Compound  Space group  System  Functional  Remark  Result  measured
Ag1 Al2 Ti1  P4/mmm, No. 123  -  DFT-r2SCAN  -  ΔH_f -0.31 eV per atom  -
orthorhombic TlI  -  -  DFT-PBEsol  -  lowest zone-centre optic mode frequency (negative when imaginary) 22.59 1/cm  -
layered LiNbO2  -  -  DFT (LDA)  -  cell volume per atom 9.1 Å3/atom  volume = 9.66 Å³/atom (diffraction)
Bi1 In1 N3 Sc1  I4mm, No. 107  -  DFT-r2SCAN  doubtful  cell volume per atom 14.1 Å3/atom  -
Al1 As1 B1 N1  R3m, No. 160  biaxially strained by +2.4% in the (10-10) plane, cell otherwise fixed  DFT-r2SCAN  -  average nearest-neighbour interatomic distance 1.812 Å; shortest As–neighbor distance in the first coordination shell 2.058 Å; maximum distance from As to its first-shell neighbors 2.080 Å  -
Mg2 Sb2 Sr1  P-3m1, No. 164  -  DFT-PBEsol  -  elastic stiffness coefficient c33 67.55 GPa; elastic stiffness coefficient c44 29.60 GPa; isotropic Poisson ratio (VRH) 0.229; longitudinal wave speed c_L in a polycrystal 4.253 km s⁻¹; transverse sound velocity v_t of the polycrystalline aggregate 2.521 km s⁻¹; Debye temperature (elastic) 268.4 K  -
A15 Ta3Sn  -  -  DFT-r2SCAN  -  cell volume per atom 18.6 Å3/atom  volume = 18.36 Å³/atom (diffraction)
TaWTiRu  F-43m  on the lattice of TaWMoRu  DFT-r2SCAN  -  bulk elastic modulus 236 GPa  -
B1 Ga1 P2  P-4m2, No. 115  -  PET-OMat-S (machine-learned potential)  -  bulk elastic modulus 110 GPa  -
zinc-blende CdS  F-43m, No. 216  -  PET-OMAD-S (machine-learned potential)  -  Hill shear modulus 16.58 GPa; E_Hill 45.54 GPa; elastic stiffness coefficient c11 72.17 GPa; elastic stiffness coefficient c12 53.96 GPa; elastic stiffness coefficient c44 24.74 GPa; isotropic Poisson ratio (VRH) 0.374  CdS (P63mc): shear modulus = 15 GPa, Young's modulus = 45 GPa; CdS (hexagonal, P63mc): Poisson's ratio = 0.38 (polycrystal, 293 K)
rock-salt CaO  -  external pressure of 12 GPa  DFT (LDA)  without LO-TO splitting  highest optical phonon frequency at Γ 349 1/cm  CaO (Fm-3m) at ambient pressure: highest zone-centre phonon = 295 cm⁻¹ (infrared dielectric response)
delta-HAlO2  Pmn21, No. 31  biaxial ε_∥ = -1.5%, (001) plane  PBE+D3(BJ)  -  cell volume per atom 7.0 Å3/atom  unstrained HAlO2 (Pmn21): volume = 7.05 Å³/atom (diffraction)
Cs1 O1  P63/mmc, No. 194  -  DFT-PBEsol  -  cell volume per atom 24.2 Å3/atom  Cs1 O1 (Immm): volume = 26.11 Å³/atom (diffraction)
Nb1 P1  I41md, No. 109  -  DFT-PBE  -  lowest zone-centre optic mode frequency (negative when imaginary) 182.2 1/cm  -
rock-salt NbC  Fm-3m, No. 225  biaxial ε_∥ = +0.8%, (111) plane  DFT-r2SCAN  -  cell volume per atom 11.4 Å3/atom  unstrained NbC (Fm-3m): volume = 11.16 Å³/atom (diffraction)
B2PSb  R3m  +1.5% uniaxial strain along [0001]  MACE-MPA-0 (machine-learned potential)  -  elastic strain energy 1.966 meV/atom; uniaxial normal stress (compression negative) 2.794 GPa  -
Cd3 Sn1 Te4  P4/mmm, No. 123  -  LAK  doubtful: it includes the strain energy of another functional's geometry  ΔH_f -0.27 eV per atom  -
zinc-blende CdTe  -  -  PET-MAD-S 1.6+D3(BJ) (machine-learned potential)  -  cell volume per atom 34.5 Å3/atom  volume = 34.01 Å³/atom (diffraction)
ScInN2  P4/mmm  -  DFT-r2SCAN  -  elastic stiffness coefficient c33 316.0 GPa; elastic stiffness coefficient c44 140.6 GPa; isotropic Poisson ratio (VRH) 0.236; longitudinal wave speed c_L in a polycrystal 7.548 km s⁻¹; transverse sound velocity v_t of the polycrystalline aggregate 4.434 km s⁻¹; Debye temperature (elastic) 637.1 K  -
Ti2HfCN2  I4/mmm  -  MACE-MPA-0 (machine-learned potential)  -  bulk elastic modulus 270 GPa  -
BeO  P42/mnm  -  DFT-PBEsol  -  ΔH_f -2.81 eV per atom  BeO (P63mc): formation enthalpy = -610.9 kJ/mol, or -3.166 eV/atom (298 K)
Ge1 S1 Se1  P3m1, No. 156  -1% [0001] uniaxial strain  DFT (LDA)  -  cell volume per atom 19.9 Å3/atom  -
Pb1 S1  Fm-3m, No. 225  lattice parameters set to PbSe values  DFT-r2SCAN  -  calculated band gap 1.01 eV  unstrained Pb1 S1 (Fm-3m): band gap = 0.4 eV (298 K)
cubic AlAs  -  +1.5% [001] uniaxial strain  GW (G₀W₀@PBE)  -  calculated smallest direct gap 2.878 eV  unstrained AlAs (cubic, F-43m): smallest direct gap = 2.95 eV
L12 PdCu3  Pm-3m  +1.6% biaxial strain in the (001) plane, other dimensions held  DFT-PBEsol  -  D(E) averaged from about 0.2 eV below to about 0.2 eV above E_F 0.390 states/eV per atom; orientationally averaged unscreened plasma frequency 6.847 eV; Drude ħω_p (ab-plane component) 6.795 eV; ħω_p,c 6.949 eV; bulk resistivity × MFP, directional mean 8.155 10⁻¹⁶ Ω m²; ab-plane ρ × λ 8.171 10⁻¹⁶ Ω m²  -
Al1 N2 Y1  P3m1, No. 156  -  PET-OMat-S (machine-learned potential)  without LO-TO splitting  highest optical phonon frequency at Γ 690 1/cm  -
half-Heusler YNiBi  -  -  DFT-HSE06  -  calculated band gap 0.32 eV  -
Al1 In2 N2 P1  I-4m2, No. 119  -  DFT-r2SCAN  -  density ρ 5.378 g/cm^3; average nearest-neighbour interatomic distance 2.133 Å; lattice constant a 3.627 Å; unit-cell edge length c 14.81 Å; average of the 4 shortest interatomic distances from the In site 2.331 Å  -
antifluorite Na2Se  -  biaxial ε_∥ = +0.5%, (111) plane  PET-OMAD-S (machine-learned potential)  -  elastic strain energy 0.187 meV/atom; average of the two in-plane principal stresses (tension taken as positive) 0.227 GPa  -
LiAlSi  F-43m  -  PBEsol+D3(BJ)  -  calculated band gap 0.00 eV  -
B3 In1 P4  I-42m, No. 121  -  PET-OMAD-S (machine-learned potential)  -  ΔH_f -0.10 eV per atom  -
B3 AlP  -  external pressure of 1.5 GPa  PET-MAD-S 1.6 (machine-learned potential)  -  cell volume per atom 20.2 Å3/atom  -